Calculated properties

With SevenNet-l3i5 (machine-learned potential), we obtain for Cu6GeGa (Pmm2) a shear modulus (Hill average) of 25.33 GPa and a Young's modulus (Hill average) of 71.34 GPa.

With PET-MAD-S 1.6 (machine-learned potential), we obtain for Cs2SnGeCl6 (P4/mmm) a shear modulus (Hill average) of 12.71 GPa, a Young's modulus (Hill average) of 32.84 GPa, an elastic constant C11 of 54.13 GPa, an elastic constant C12 of 12.16 GPa, an elastic constant C13 of 11.64 GPa and an elastic constant C33 of 57.73 GPa.

With PET-MAD-S 1.6 (machine-learned potential), we obtain for zinc-blende GaSb (F-43m) a shear modulus (Hill average) of 28.52 GPa, a Young's modulus (Hill average) of 71.58 GPa, an elastic constant C11 of 74.37 GPa, an elastic constant C12 of 35.79 GPa and an elastic constant C44 of 37.08 GPa. Experiment gives it a shear modulus of 35.4 GPa (zincblende, isotropic polycrystal average), a Young's modulus of 85 GPa (polycrystal, 298 K), a C11 of 88.39 GPa (298 K, ultrasonic wave velocities), a C12 of 41.2 GPa (single crystal, 298 K, adiabatic) and a C44 of 43.2 GPa (cubic).

With MACE-MPA-0 (machine-learned potential), we obtain for Pd2Ni2GeSi3 (Pm) a shear modulus (Hill average) of 61.56 GPa, a Young's modulus (Hill average) of 162.4 GPa, a Poisson's ratio (Hill average) of 0.320, a longitudinal speed of sound in a polycrystal of 5.636 km/s, a transverse speed of sound in a polycrystal of 2.902 km/s and an elastic Debye temperature of 403.0 K.

Calculations on γ-tin(IV) nitride with vdW-DF-cx yield a shear modulus (Hill average) of 89.65 GPa, a Young's modulus (Hill average) of 224.8 GPa, an elastic constant C11 of 228.4 GPa, an elastic constant C12 of 114.0 GPa and an elastic constant C44 of 121.1 GPa. In the lab, it shows a shear modulus of 64 GPa (γ, spinel, nanoindentation).

Calculations on Ga3AlN3P (Cm) with PET-MAD-S 1.6 (machine-learned potential) yield a shear modulus (Hill average) of 84.59 GPa and a Young's modulus (Hill average) of 214.0 GPa.

With PET-OMat-S (machine-learned potential), we obtain for HgMnTe2 (P-4m2) (remark: not the ground state) a shear modulus (Hill average) of 11.82 GPa, a Young's modulus (Hill average) of 31.97 GPa, an elastic constant C11 of 57.66 GPa, an elastic constant C12 of 20.54 GPa, an elastic constant C13 of 31.49 GPa and an elastic constant C33 of 41.91 GPa.

With PET-MAD-S 1.6 (machine-learned potential), we obtain for WNbC (R3m) a shear modulus (Hill average) of 81.41 GPa, a Young's modulus (Hill average) of 221.0 GPa, an elastic constant C11 of 403.4 GPa, an elastic constant C12 of 165.6 GPa, an elastic constant C13 of 193.0 GPa and an elastic constant C33 of 416.1 GPa.

With PET-OMAD-S (machine-learned potential), we obtain for TaMoN2 (P3m1) a shear modulus (Hill average) of 54.40 GPa, a Young's modulus (Hill average) of 152.4 GPa, an elastic constant C11 of 295.9 GPa, an elastic constant C12 of 187.1 GPa, an elastic constant C13 of 231.7 GPa and an elastic constant C33 of 564.3 GPa.

Calculations on Cd4SSeTe2 (R3m) with PET-OMAD-S (machine-learned potential) yield a shear modulus (Hill average) of 15.00 GPa, a Young's modulus (Hill average) of 40.57 GPa, an elastic constant C11 of 69.62 GPa, an elastic constant C12 of 34.57 GPa, an elastic constant C13 of 31.63 GPa and an elastic constant C33 of 76.86 GPa.

With PET-OMat-S (machine-learned potential), we obtain for Ag2Y (Fd-3m) (lattice fixed to that of Li2Y) a shear modulus (Hill average) of 11.76 GPa, a Young's modulus (Hill average) of 32.38 GPa, an elastic constant C11 of 58.31 GPa, an elastic constant C12 of 36.54 GPa, an elastic constant C44 of 12.38 GPa and a Poisson's ratio (Hill average) of 0.377.

Calculations on LaAgHf2O6 (P4/mmm) with MACE-MPA-0 (machine-learned potential) yield a shear modulus (Hill average) of 75.83 GPa, a Young's modulus (Hill average) of 199.6 GPa, an elastic constant C11 of 309.5 GPa, an elastic constant C12 of 88.75 GPa, an elastic constant C13 of 127.8 GPa and an elastic constant C33 of 328.9 GPa.